Simulation summary

DFT-PBEsol run on HgAlGaS4 (P2), +1.5% shear strain between [010] and [100] finished: mean distance to the nearest neighbour = 2.309 Å, shortest distance from Hg to its first shell of neighbours = 2.536 Å, longest distance from Hg to its first shell of neighbours = 2.547 Å
DFT-PBEsol run on TiMo (Cmmm) finished: density of states within about 0.2 eV of the Fermi level = 1.152 states/eV per atom, mean Fermi velocity = 4.621 10⁵ m/s
DFT-PBE run on Mn3Pt12Al (P-6m2) finished: lattice constant a = 5.538 Å, lattice constant c = 9.095 Å
DFT-PBE run on ordered In0.2Ga0.6Al0.2N (Cm, No. 8), uniaxially strained by +2% along [100] finished: lattice constant a = 11.05 Å, lattice constant b = 3.253 Å, lattice constant c = 8.025 Å, density = 5.621 g/cm³, mean distance to the nearest neighbour = 1.968 Å, shortest distance from N to its first shell of neighbours = 1.904 Å
DFT (r2SCAN) run on anatase-type SnO2 (I41/amd), -3% biaxial strain in the (100) plane finished: electron effective mass = 0.27 m_e [experiment: unstrained SnO2 (P42/mnm): electron mass = 0.3 m_e (density-of-states)]
DFT-PBE run on Ir2 P1 (Fm-3m, No. 225) finished: formation energy = -0.38 eV/atom
DFT-PBE run on BaTiO3 (Amm2), +1% uniaxial strain along [010] finished: lowest optical phonon at the zone centre (negative if imaginary) = 85.16 cm⁻¹, mean electronic relative permittivity = 5.468, long-wavelength refractive index (mean over directions) = 2.338 [experiment: unstrained BaTiO3 (P4mm): electronic permittivity = 5.8 (from n squared); unstrained BaTiO3 (orthorhombic, Amm2): refractive index = 2.395 (at 589 nm, least principal value)]
rigid-ion Morse (force field) run on SrMgTi2O6 (I-42m) finished: lowest optical phonon at the zone centre (negative if imaginary) = -103.7 cm⁻¹
GFN1-xTB (tight binding) run on ordered W0.25Mo0.75S2 (Imm2, No. 44), biaxially strained by -1% in the (010) plane (remark: doubtful: it relaxed to a cell whose proportions differ from the given one's by over 8%) finished: calculated smallest direct gap = 1.371 eV
DFT-PBEsol run on hcp Rh (P63/mmc, No. 194), pressure: 6 GPa finished: volume = 13.3 Å³/atom [experiment: Rh (Fm-3m) at ambient pressure: volume = 13.75 Å³/atom (diffraction)]
DFT (LDA) run on ZrSnS2Se2 (Pm) finished: formation energy = -0.93 eV/atom
PET-OMAD-S (machine-learned potential) run on ordered Ta0.5Nb0.5As (Pm, No. 6) (remark: without LO-TO splitting) finished: highest zone-center phonon = 289 cm-1